Computed values

Crystal & Space group & System & Method & Result & experiment \\
\hline
In2AlN3 & P3m1 & -2% biaxial strain in the (0001) plane & PBEsol+D3(BJ) & theoretical minimum direct band gap 0.242 eV & - \\
InGa2P2Sb & Imm2 & -2.25% [010] uniaxial strain, lateral dimensions fixed & hybrid DFT (HSE06) & theoretical minimum direct band gap 0.990 eV; E_strain 5.300 meV per atom; uniaxial stress (+ tensile, − compressive) -3.109 GPa & - \\
NiPtAg2O4 & P2/m & under uniaxial strain of +1.5% in the [010] direction & rSCAN & theoretical minimum direct band gap 0.806 eV & - \\
MgLa2HfO6 & R-3 & lattice fixed to that of MgLa2GeO6 & r²SCAN+D3(BJ) & theoretical minimum direct band gap 5.199 eV & - \\
Cd2HgSTe2 & Imm2 & - & evGW0@r²SCAN & theoretical minimum direct band gap 0.937 eV & - \\
Sr2TeF2 & I4/mmm & - & HLE17 & theoretical minimum direct band gap 3.276 eV & - \\
SrCa5P3At3 & Cm & under an applied pressure of 1.5 GPa & LAK & theoretical minimum direct band gap 2.456 eV & - \\
Zn3Pb3Se5Te & P3m1 & - & GW (G₀W₀@r²SCAN) & theoretical minimum direct band gap 1.613 eV & - \\
barium zinc oxide (BaZnO2) & Cmcm & - & N12-SX & theoretical minimum direct band gap 3.951 eV & - \\
CdGaSbS & R3m & -1.6% biaxial strain in the (11-20) plane & hybrid DFT (HSE06) & theoretical minimum direct band gap 0.895 eV; E_strain 5.637 meV per atom; ⟨σ∥⟩ (tension positive) -1.825 GPa & - \\
Al3GaP2As2 & Amm2 & under uniaxial strain of -0.8% in the [100] direction & hybrid DFT (HSE06) & theoretical minimum direct band gap 2.138 eV & - \\
Al2InGa2As5 & Cm & -2.4% (010) biaxial strain & DFT-PBEsol & theoretical minimum direct band gap 0.721 eV & - \\
zinc-blende beryllium selenide & F-43m & -1.5% (001) biaxial strain & DD-r²SCANH & theoretical minimum direct band gap 6.042 eV & unstrained BeSe (zincblende, F-43m): smallest direct gap 5.5 eV (direct gap at zone centre) \\
calcium dioxide (CaO2) & C2/c & -4.5% biaxial strain in (001), no Poisson relaxation & TASK & theoretical minimum direct band gap 4.189 eV & - \\
GaAl2N3 & Imm2 & +1.5% uniaxial strain along [001], other dimensions held & hybrid DFT (HSE06) & theoretical minimum direct band gap 4.452 eV & GaAl2N3 (alloy, P63mc): band gap 4.87 eV (film, optical transmittance and reflectance) \\
AuLiCuPSe4 & I-4 & under uniaxial strain of +1.5% in the [001] direction & SCAN0 & theoretical minimum direct band gap 2.427 eV; E_strain 0.383 meV per atom; uniaxial stress (+ tensile, − compressive) 0.468 GPa & - \\
MgCdSe2 & P-4m2 & -3.6% biaxial strain in the (001) plane & HSEsol & theoretical minimum direct band gap 2.298 eV & - \\
LuScTe2BrCl & Pmm2 & +3% biaxial strain in (001), no Poisson relaxation & HISS & theoretical minimum direct band gap 2.345 eV & - \\
Hg3S2Se & Imm2 & lattice fixed to that of Cd3S2Se & HISS & theoretical minimum direct band gap 0.566 eV & - \\
Sc2SnSe4 & Fd-3m & - & DSH & theoretical minimum direct band gap 1.506 eV & - \\
TaNbN2 & Pmm2 & - & hybrid DFT (HSE06) & theoretical minimum direct band gap 1.264 eV & - \\
Ga2AlBSb4 & P-42m & - & TASK & theoretical minimum direct band gap 0.823 eV & - \\
RbRhS2 & R3m & - & SCAN & theoretical minimum direct band gap 1.621 eV & - \\
In2Al5As4P3 & R3m & -0.5% (0001) biaxial strain & hybrid DFT (HSE06) & theoretical minimum direct band gap 1.954 eV & - \\